Calculated properties

intermetallic ZrIrBi (F-43m) / DFT-r2SCAN / formation energy -0.80 eV/atom
Mg2Pt4Ag2B (I4/mmm) / DFT (LDA) (remark: doubtful: it includes the strain energy of another functional's geometry) / formation energy -0.49 eV/atom
lithium barium phosphide (LiBaP) (P63/mmc) / DFT-r2SCAN / formation energy -1.11 eV/atom
intermetallic Mg6La4AgAu (Fmm2) / DFT-PBEsol / formation energy -0.21 eV/atom
In4BPAs4 (Imm2) / DFT (LDA) / formation energy 0.03 eV/atom
ordered In0.5Ga0.5Bi (P3m1) / DFT-HSE06 / formation energy -0.02 eV/atom
ZrHf2CuN (P4/mmm) / mBEEF / formation energy -0.76 eV/atom
Ba4Sr2Te5S (Cm) / PET-OMat-S (machine-learned potential) / formation energy -1.81 eV/atom
Cd3Zn2S4Te (R3m) / r2SCAN+rVV10 (remark: doubtful: it includes the strain energy of another functional's geometry) / formation energy -0.79 eV/atom
Bi2Sb2SeTe5 (C2/m) / rVV10 / formation energy -0.20 eV/atom
intermetallic Ru2Ni3Ag (P4/mmm) / vdW-DF2 (remark: doubtful: it includes the strain energy of another functional's geometry) / formation energy 0.29 eV/atom
calcium tungsten sulfide (CaWS4) (I41/a) / DFT-PBEsol / formation energy -0.90 eV/atom
Cd4SSe2Te (R3m) / DFT-r2SCAN / formation energy -0.70 eV/atom
intermetallic WPt5 (P-62m) / DFT-r2SCAN / formation energy -0.18 eV/atom
yttrium rhodium silicide (Y2Rh3Si) (R-3m) / optB88-vdW / formation energy -0.95 eV/atom
intermetallic TaTi2Ni6Al3 (Immm) / MS-B86bl (remark: doubtful: it includes the strain energy of another functional's geometry) / formation energy -0.60 eV/atom
Mo4Pd (Fmmm) / PET-OMat-S (machine-learned potential) / formation energy 0.03 eV/atom
rubidium lithium rhodium bromide (Rb2LiRhBr6) (P-3m1) / SevenNet-0+D3(BJ) (machine-learned potential) / formation energy -1.46 eV/atom
intermetallic Mn4Zn3GaPb4 (Amm2) / DFT (LDA) (remark: not the ground state; doubtful: it includes the strain energy of another functional's geometry) / formation energy 0.25 eV/atom
barium hafnium vanadium oxide (BaHfV2O8) (P-3m1) / r2SCAN+rVV10 / formation energy -3.12 eV/atom
ordered Si0.5Ge0.5 (P3m1) / DFT-r2SCAN / formation energy 0.02 eV/atom
intermetallic SrAu2Al3 (P6/mmm) / DFT-PBEsol / formation energy -0.56 eV/atom
rubidium potassium sodium sulfide (RbK3Na4S4) (I4mm) / AM05 / formation energy -1.01 eV/atom
La4IrZn3 (P4/mmm) / DFT-r2SCAN / formation energy -0.43 eV/atom
Zr6Se3S (Amm2) / DFT (LDA) (remark: doubtful: it includes the strain energy of another functional's geometry) / formation energy -1.20 eV/atom
intermetallic PdSn4 (Ccce) / DFT-PBEsol / formation energy -0.30 eV/atom [measured: formation enthalpy = -135 kJ/mol]
InCdBiBr2Cl4 (C2) / DFT-HSE06 / formation energy -1.03 eV/atom
Rb3AlH6 (Fm-3m) / DFT-PBEsol / formation energy -0.23 eV/atom
ordered LaI0.5Br2.5 (Cm) / r2SCAN+D3(BJ) / formation energy -2.43 eV/atom
lithium scandium telluride (LiScTe2) (R-3m) / DFT-HSE06 (remark: doubtful: it includes the strain energy of another functional's geometry) / formation energy -1.39 eV/atom
KNaSb2O4 (C2) / MACE-MPA-0 (machine-learned potential) / formation energy -1.65 eV/atom
intermetallic TiRuRhSn (F-43m) / DFT-PBEsol / formation energy -0.59 eV/atom